## CdI2-type TiTe2
PBE+D3(BJ) results
remark: without LO-TO splitting
highest zone-center phonon frequency: 283 cm-1

## GaPbTe in #166
MS2 results
calculated band gap: 0.0 eV

## WMo3S8 in #187
PBE results
remark: doubtful: it includes the strain energy of another functional's geometry
formation energy: -0.9 eV/atom

## MnFeCo2Ni4 in Pmm2, +1% uniaxial strain along [100]
MEAM (force field) results
energy relative to the unstrained cell: 0.496 meV/atom
uniaxial stress, positive in tension: 1.423 GPa

## InBiNi2O6 in #146
PBE results
remark: doubtful: it includes the strain energy of another functional's geometry
formation energy: -1.0 eV/atom

## HfTiNb2N4 in #10, +1.5% biaxial strain parallel to (001)
PBEsol results
lattice constant a: 5.407 Å
lattice constant b: 3.132 Å
lattice constant c: 5.322 Å
density: 9.173 g/cm³
mean distance to the nearest neighbour: 2.174 Å
shortest distance from Hf to its first shell of neighbours: 2.192 Å

## AgCuZn2 in #123, under uniaxial strain of +4.5% in the [110] direction
MACE-MPA-0 (machine-learned potential) results
volume: 15 Å³/atom

## SrZn2Sb2 in #164
PBE results
volume: 28 Å³/atom
lab value: volume = 27.06 Å³/atom (diffraction)

## GdZnPO in R-3m, +1% uniaxial strain along [1-100]
PBEsol results
net magnetic moment: 1.8 μB/atom

## Mg7S4Se3 in #160
optB88-vdW results
hole mass (harmonic mean over directions): 0.795 m_e

## Cs2RbBiF6 in #225
PBE0 results
calculated band gap: 6.8 eV

## Hf2ZrVO8 in #65
WC results
calculated band gap: 0.0 eV

## EuNiIn4 in #11
PBE+U results
lattice constant a: 4.560 Å
lattice constant b: 7.246 Å
lattice constant c: 8.901 Å
β of the conventional cell: 104.6 °

## HfGe2Si3N8 in #6, +1.6% (100) biaxial strain, out-of-plane dimension fixed
MACE-MPA-0 (machine-learned potential) results
energy relative to the unstrained cell: 7.366 meV/atom
mean in-plane stress, positive in tension: 5.814 GPa

## GaScAlInN4 in #8
RPBE results
calculated smallest direct gap: 2.046 eV

## brownmillerite Sr2In2O5 in #46, -3% strain along [001], no Poisson relaxation
SevenNet-l3i5 (machine-learned potential) results
energy relative to the unstrained cell: 7.351 meV/atom
uniaxial stress, positive in tension: -4.922 GPa

## La3ScGe3 in P-6m2, at 4.5 GPa
LDA results
volume: 25 Å³/atom

## Ag2CuSn in #25, under uniaxial strain of -0.5% in the [001] direction
LDA results
volume: 16 Å³/atom

## β-GaSe, +1.6% (0001) biaxial strain, out-of-plane dimension fixed
vdW-DF-cx results
energy relative to the unstrained cell: 4.656 meV/atom
mean in-plane stress, positive in tension: 1.674 GPa

## V6GeSi in #200
rev-vdW-DF2 results
density of states within about 0.2 eV of the Fermi level: 1.459 states/eV per atom

## Te8O in C2
PBE results
volume: 32 Å³/atom

## MnFePtNi in #47, +1.2% biaxial strain parallel to (001)
LDA results
volume: 12 Å³/atom

## Pb5Ge2Si5 in #156
LDA results
volume: 26 Å³/atom

## KYSn2O6 in #225
SCAN results
energy relative to the Amm2 structure: 162.9 meV/atom